Calculated properties

[PET-OMAD-S (machine-learned potential)] SnSi₆C₃ in Cm: formation energy = 0.40 eV/atom
[LDA] β-lead fluoride, biaxially strained by +3% in the (111) plane: calculated band gap = 4.13 eV [experiment: unstrained PbF2 (CaF2 type, Fm-3m): band gap 5.0 eV (approximate)]
[optB86b-vdW] Cd₂SeTe in P6̄m2: density of states within about 0.2 eV of the Fermi level = 0.164 states/eV per atom, mean Fermi velocity = 3.936 10⁵ m/s
[LAK] CSiO₄ in P6̄m2 (remark: doubtful: it includes the strain energy of another functional's geometry): formation energy = -1.77 eV/atom
[PBEsol] TiSn3S4Se4 in C2/m, -2.4% uniaxial strain along [001]: calculated band gap = 0.00 eV
[r2SCAN] rock-salt rubidium bromide in Fm3̄m: hole mass (harmonic mean over directions) = 1.528 m_e, melting point = 876.1 K [experiment: melting point 685 °C]
[PBE] orthorhombic vanadium pentoxide in Pmmn: hole mass (harmonic mean over directions) = 3.344 m_e
[PET-MAD-S 1.6 (machine-learned potential)] TiV in R-3m: formation energy = 0.20 eV/atom
[SevenNet-0 (machine-learned potential)] In₄PAs₃ in Cm: volume = 28.7 Å³/atom
[HSE06+D3(BJ)] GeSSe in Cc: calculated band gap = 2.81 eV
[PBE] MgCd₂ZnTe₄ (magnesium cadmium zinc telluride) in I4̄, biaxially strained by -0.5% in the (001) plane: electron effective mass = 0.09 m_e
[PW91] intermetallic IrNiCuAl in P4mm: density of states within about 0.2 eV of the Fermi level = 0.656 states/eV per atom, mean Fermi velocity = 3.222 10⁵ m/s
[PBE] Zn₆S₅Se in P3m1, biaxially strained by -2% in the (0001) plane: hole mass (harmonic mean over directions) = 0.417 m_e
[SCAN] IrCo3 in P-6m2: volume = 11.6 Å³/atom
[optB88-vdW] CdSn2GeO4 in Cm: electron effective mass = 0.94 m_e
[PBE] PbAs₂S₄ in Pnma, pressure: 6 GPa: longest distance from As to its first shell of neighbours = 2.599 Å, change in volume = -14.53 %
[SevenNet-l3i5 (machine-learned potential)] SnGe in F-43m: Vickers hardness (empirical estimate) = 2.349 GPa, longitudinal speed of sound in a polycrystal = 3.707 km/s, transverse speed of sound in a polycrystal = 1.683 km/s, elastic Debye temperature = 184.0 K
[PBE] ScInAl₄N₆ (scandium indium aluminum nitride) in Cm: electron effective mass = 0.31 m_e
[PBEsol+SOC] WSiC₂ in P3m1, biaxially strained by +0.75% in the (0001) plane: density of states within about 0.2 eV of the Fermi level = 0.254 states/eV per atom, mean Fermi velocity = 4.606 10⁵ m/s
[PBE] rutile hafnium oxide in P4₂/mnm: calculated smallest direct gap = 3.895 eV [experiment: HfO2 (monoclinic, P21/c): smallest direct gap 5.61 eV (powder, 300 K, diffuse reflectance)]
[rVV10] In₃B₄N₇ in Cm, pressure: 2 GPa: calculated smallest direct gap = 2.047 eV
[PET-OMat-S (machine-learned potential)] intermetallic Mn₂HgCd in Fm3̄m, uniaxial ε_[111] = +2.4%, ε⊥ = 0: energy relative to the unstrained cell = 4.476 meV/atom, uniaxial stress, positive in tension = 3.162 GPa
[MS2] NaBrF₂ in R3̄m: electron effective mass = 0.90 m_e
[PBEsol] Ni4GeSi in P-6m2, at 2.5 GPa: lattice constant a = 3.914 Å, lattice constant c = 4.949 Å, density = 8.484 g/cm³, mean distance to the nearest neighbour = 2.318 Å
[SevenNet-l3i5 (machine-learned potential)] Cr₃AlB₄ (chromium aluminum boride) in Pmmm, +1.5% [010] uniaxial strain: energy relative to the unstrained cell = 1.853 meV/atom, uniaxial stress, positive in tension = 4.553 GPa
[r2SCAN] SiSn in Fm3̄m: density of states within about 0.2 eV of the Fermi level = 0.512 states/eV per atom, mean Fermi velocity = 12.92 10⁵ m/s, energy relative to the R3m structure = 212.0 meV/atom
[PBEsol] Ga3As2Sb in I-4m2: formation energy = -0.21 eV/atom
[MACE-MPA-0+D3(BJ) (machine-learned potential)] Ga2TeSe in P3m1: volume = 26.9 Å³/atom
[PBEsol] intermetallic Co₂PtPd in Pmmm: longest distance from Pd to its first shell of neighbours = 2.641 Å
[HSE06@PBE] W2SSe3, sheet (remark: doubtful): ionization potential = 5.54 eV
[PBE] 3R-CuRhO₂, biaxially strained by -1.5% in the (0001) plane: calculated band gap = 0.72 eV [experiment: unstrained CuRhO2 (3-layer polytype, R-3m): band gap 1.9 eV (powder, absorption edge in diffuse reflectance)]
[PBE] intermetallic Dy₄V₆Os₇ in Im3̄m: lattice constant a = 8.413 Å